With r²SCAN, we obtain for Sc2TiSi (space group I-4) a cell volume per atom of 19.8 A^3/atom.
With r²SCAN, we obtain for IrF3 (space group R-3c) a cell volume per atom of 12.1 A^3/atom. Experiment gives it a volume of 12.13 Å³/atom (diffraction).
Calculations on cubic Ag₂Pb₂S₃ (space group I2₁3) with r²SCAN+rVV10 yield a cell volume per atom of 22.5 A^3/atom.
Calculations on copper monobromide-IV with r²SCAN+rVV10 yield a cell volume per atom of 21.3 A^3/atom. As measured, CuBr (F-43m) has a volume of 23.03 Å³/atom (diffraction).
Calculations on (NO2)BiF6 (space group Cmmm) with r²SCAN+rVV10 yield a cell volume per atom of 13.6 A^3/atom.
With r²SCAN, we obtain for monoclinic SrLaMgTaO₆ (space group C2/m) a cell volume per atom of 12.7 A^3/atom.
With PBE0, we obtain for cubic KAtF₆ (space group Fm3̄m) a cell volume per atom of 26.2 A^3/atom.
With GGA-PBE, we obtain for ZrOs2 (space group P63/mmc) a cell volume per atom of 16.9 A^3/atom. As measured, it has a volume of 16.57 Å³/atom (diffraction).
With r²SCAN, we obtain for tetragonal ThRhGe₃ (space group I4mm) a cell volume per atom of 19.4 A^3/atom.
Calculations on cubic K₂MoTcO₆ (space group Fm3̄m) with r²SCAN+U yield a cell volume per atom of 12.0 A^3/atom.
With r²SCAN, we obtain for hexagonal Ta₃ReS₆ (space group P6₃22) a cell volume per atom of 17.3 A^3/atom.
Calculations on tetragonal SrPd₂B₂C (space group I4/mmm) with r²SCAN yield a cell volume per atom of 13.4 A^3/atom.
Calculations on monoclinic CaMgAu₂ (space group P2₁/m) with r²SCAN yield a cell volume per atom of 21.8 A^3/atom.
With r²SCAN, we obtain for rocksalt niobium(III) nitride a cell volume per atom of 10.7 A^3/atom. When it is measured, the volume is 10.50 Å³/atom (diffraction).
Calculations on trigonal NiAuGa₂ (space group P3̄m1) with r²SCAN yield a cell volume per atom of 16.1 A^3/atom.
Calculations on trigonal potassium dithionate (space group P3̄m1) with GGA-PBE yield a cell volume per atom of 17.2 A^3/atom. As measured, K2S2O6 (P321) has a volume of 17.40 Å³/atom (diffraction).